formula; space group; case; functional; remark; result; measured
CaB2SnO6; R-3; at 4 GPa; PET-OMAD-S (machine-learned potential); -; mean atomic volume 11 Å3/atom; CaB2SnO6 (R-3) at ambient pressure: volume 10.96 Å³/atom (diffraction)
Pd4GeSi3; Pm; +2% uniaxial strain along [100], other dimensions held; MACE-MPA-0 (machine-learned potential); -; "strain energy 3.966 meV atom⁻¹; axial stress under uniaxial loading (tensile positive) 4.074 GPa"; -
Ge5Si9; R3m; -1.5% biaxial strain in the (10-10) plane; PBE; -; mean atomic volume 21 Å3/atom; -
ZrHfAl4C5; R3m; -; PET-OMat-S (machine-learned potential); -; wavenumber of the lowest-lying optical phonon at the Brillouin zone centre (negative if imaginary) 97.58 1/cm; -
Ti2CaBaO6; Amm2; +2% biaxial strain in the (001) plane; rigid-ion Morse (force field); doubtful; "strain energy 10.18 meV atom⁻¹; average of the two in-plane principal stresses (tension taken as positive) 6.518 GPa"; -
B2 RuSc; -; -2.4% uniaxial strain along [001]; PBE; -; "crystal density 7.418 g/cm^3; mean nearest-neighbor separation 2.770 angstrom; minimum first-shell coordination distance d_min of Ru 2.770 angstrom; longest Ru–X distance (X = first-shell neighbor) 2.770 angstrom; average strain perpendicular to the loading direction 0.665 %"; unstrained RuSc (B2, Pm-3m): density 7.4 g/cm³
MoV2Se6; P42/mnm; -; r2SCAN; doubtful: it includes the strain energy of another functional's geometry; ΔE_f -0.5 eV/atom; -
TiHfRu2N2; P4mm; -; SCAN; -; average DOS within approximately ±0.2 eV of the Fermi level 1.116 states/eV per atom; -
Hf2PbSrO6; P4/mmm; -; HSE06@PBE; -; computed minimum direct band gap 4.604 eV; -
Pd3Zr2Ba2O8; I4/mmm; -; PET-OMat-S (machine-learned potential); -; mean atomic volume 16 Å3/atom; -
CuSb4; Ccce; -; MACE-MPA-0 (machine-learned potential); -; ΔE_f 0.1 eV/atom; -
InAlO3; R3c; at 15 GPa; HSE06@PBE; -; computed energy gap 4.1 eV; -
AuAg3I4; P3m1; -1% biaxial strain in the (0001) plane; PBE+D3(BJ); -; "unit-cell parameter a 4.356 angstrom; c-axis length 14.74 angstrom; crystal density 7.046 g/cm^3; mean nearest-neighbor separation 2.864 angstrom; minimum first-shell coordination distance d_min of Ag 2.862 angstrom; longest Ag–X distance (X = first-shell neighbor) 2.941 angstrom"; -
CuLi2O2; C2/c; -1% uniaxial strain along [100]; SevenNet-0 (machine-learned potential); -; "strain energy 0.279 meV atom⁻¹; axial stress under uniaxial loading (tensile positive) -0.839 GPa"; -
SnCdCu2O4; P-3m1; -; r2SCAN; -; "average DOS within approximately ±0.2 eV of the Fermi level 0.329 states/eV per atom; spin polarisation in the vicinity of the Fermi level -67.98 %; max. atomic spin moment m_s 0.198 Bohr magnetons"; -
GaB3N2As2; Pmm2; -; rVV10; -; ΔE_f 0.1 eV/atom; -
AgPt2IrMo4; Pmm2; -; MACE-MPA-0 (machine-learned potential); -; ΔE_f -0.1 eV/atom; -
SnSiGe2; Pm; -; optB86b-vdW; doubtful: it includes the strain energy of another functional's geometry; energy measured from that of the Pm ordering with an unlike-pair fraction of 56% 11.90 meV atom⁻¹; -
AgLi2Ge; R-3m; at 1.5 GPa; r2SCAN; -; mean atomic volume 15 Å3/atom; AgLi2Ge (R-3m) at ambient pressure: volume 15.20 Å³/atom (150 K, diffraction)
Hf2TiN3; Immm; +1.6% biaxial strain in the (001) plane; PET-OMat-S (machine-learned potential); -; "strain energy 8.091 meV atom⁻¹; average of the two in-plane principal stresses (tension taken as positive) 7.189 GPa"; -
Ga2AlIn3N6; P31m; -; vdW-DF-cx; -; conduction-band effective mass 0.10 m_e; -
AlIn2N3; Imm2; -2.4% uniaxial strain along [001]; PBEsol; -; wavenumber of the lowest-lying optical phonon at the Brillouin zone centre (negative if imaginary) 111.0 1/cm; -
hexagonal close-packed Ag; -; started as hcp; TPSS; -; "average DOS within approximately ±0.2 eV of the Fermi level 0.283 states/eV per atom; average v_F 12.98 10⁵ m/s"; -
NbV2Si6; C222; -; revTPSS; -; average DOS within approximately ±0.2 eV of the Fermi level 0.505 states/eV per atom; -